Calculated properties

Formula  Symmetry  System  Theory  Result  measured
alpha-B  R-3m  -  GGA-PBEsol  average volume per atom 7 Å^3/atom  volume 7.32 Å³/atom (diffraction)
L12 TiPd3  Pm-3m  -1.6% uniaxial strain along [001]  MEAM (force field)  average volume per atom 15 Å^3/atom  unstrained TiPd3 (Pm-3m): volume 13.94 Å³/atom (diffraction)
sphalerite (zinc sulphide)  -  -1.5% uniaxial strain along [001]  Stillinger-Weber (force field)  average volume per atom 20 Å^3/atom  unstrained ZnS (F-43m): volume 20.51 Å³/atom (diffraction)
α-germanium telluride  #160  -1% biaxial strain in the (0001) plane  GGA-PBEsol  G_VRH 34.85 GPa; isotropic Young's modulus in the Voigt–Reuss–Hill (VRH) scheme 83.38 GPa; C11 110.7 GPa; C12 21.74 GPa; C13 26.92 GPa  unstrained GeTe (R3m): shear modulus 23.4 GPa (ultrasonic pulse-echo time of flight), Young's modulus 50.9 GPa (resonant ultrasound spectroscopy at room temperature)